Calculations on CaPbHf2O6 (P4/mmm) with DFT (PBEsol) yield an average electron effective mass of 0.62 m_e. With PET-OMat-S (machine-learned potential), we obtain for Al2PBi (P3m1) a formation energy of -0.13 eV/atom. Calculations on metallic silver (C2/m) ((001) in-plane biaxial strain of -1.2%) with rVV10 yield a V/N of 18.0 Å³ per atom. Experiment gives unstrained Ag (Fm-3m) a volume of 17.06 Å³/atom (diffraction). With DFT (PBEsol), we obtain for Na2MgGeO4 (C2/m) (biaxially strained by +3% in the (001) plane, cell otherwise fixed) an average nearest-neighbour interatomic distance of 2.057 Å, a shortest Ge–X distance (X in the first shell) of 1.881 Å and a maximum distance from Ge to its first-shell neighbors of 2.034 Å. With PET-OMat-S+D3(BJ) (machine-learned potential), we obtain for Te2As2S (C2/m) ((100) in-plane biaxial strain of +2.4%) an E_strain of 6.543 meV atom⁻¹ and an average in-plane normal stress (+ tensile, − compressive) of 1.666 GPa. Calculations on Sc2InGaO6 (R3) with HSEsol yield a calculated Eg of 5.38 eV. Calculations on Ga3Al2P4As (Cm) with DFT (PBE) yield a calculated Eg of 1.48 eV. Calculations on In3GaPAs3 (Pm) with DFT (PBEsol) yield a unit cell dimension a of 5.934 Å, a lattice constant b of 4.190 Å, a cell parameter along the c axis of 16.78 Å, a calculated density of 5.334 g/cm3, an average nearest-neighbour interatomic distance of 2.516 Å and an angle β between the conventional lattice vectors a and c of 90.06 °. Calculations on Cd2Hg3Se2Te3 (Imm2) ((001) in-plane biaxial strain of +1.5%) with Stillinger-Weber (force field) yield a V/N of 31.8 Å³ per atom. Calculations on AuCuP (P4/nmm) with PET-OMat-S (machine-learned potential) yield a V/N of 16.2 Å³ per atom. With DFT (PBEsol), we obtain for MgCd2Te3 (P3m1) ((0001) in-plane biaxial strain of +1%) a lattice strain Δd/d0 of the (0001) planes of -0.851 %. With r2SCAN meta-GGA, we obtain for WMoS4 (P-6m2) ((0001) in-plane biaxial strain of +1.2%) an average electron effective mass of 0.65 m_e.